{"compound": "Pd4ZnAl3", "space_group": "I4/mmm", "method": "r2SCAN", "B0 [GPa]": 168}
{"compound": "CsNbO2F2", "space_group": "Pc", "method": "PBEsol", "net magnetic moment μ [μB per atom]": 0.00}
{"compound": "Rb3Zn4As4Br (103)", "space_group": "P4/mmm", "method": "r2SCAN", "surface energy γ [J m-2]": 0.37}
{"compound": "Li4Ni3Ti2O9", "space_group": "C2/m", "method": "HSE06", "theoretical Eg [eV]": 3.66}
{"compound": "GaTh3N5", "space_group": "P4/ncc", "method": "r²SCANh", "theoretical Eg [eV]": 3.09}
{"compound": "Ca3Ta2O8 (112)", "space_group": "I41/a", "method": "r2SCAN", "surface energy γ [J m-2]": 0.99}
{"compound": "ordered Sn0.5Ge0.5Se (010)", "space_group": "P21/c", "method": "r²SCAN+rVV10", "ionization potential (IP) [eV]": 4.82}
{"compound": "Y2Te3", "space_group": "P-4m2", "method": "optB86b-vdW", "formation energy [eV atom⁻¹]": -1.44}
{"compound": "Tm3YO6", "space_group": "Ia-3", "method": "HSE06", "formation energy [eV atom⁻¹]": -3.78}
{"compound": "molybdenum(VI) oxide", "space_group": "P31m", "experiment": "MoO3 (Pnma): band gap = 2.8 eV (powder, diffuse reflectance)", "method": "r²SCAN+rVV10", "theoretical Eg [eV]": 2.64}
{"compound": "Lu2GaSi", "space_group": "Amm2", "system": "spin-orbit: if heavy", "method": "Ziman's formula (on r²SCAN's electron-phonon coupling, with PBEsol's spin-orbit correction)", "d ln ρe-ph/dT at T = 300 K (r2SCAN, SOC-corrected where applicable) [% per K]": 0.365}
{"compound": "CaMgSn3O8", "space_group": "P63mc", "method": "HSE06", "theoretical smallest direct band-gap energy Eg,dir [eV]": 3.84, "crystal density [g/cm3]": 5.29, "energy above the convex hull of competing phases [meV/atom]": 73}